DFT results

Formula  Symmetry  Method  Volume per atom [Å³/atom]  observed
ordered Mg0.5Zn0.5O  P4/mmm  PET-OMat-S (machine-learned potential)  10  -
Rh (rhodium)  Fm-3m  DFT-PBE  14  volume 13.75 Å³/atom (diffraction)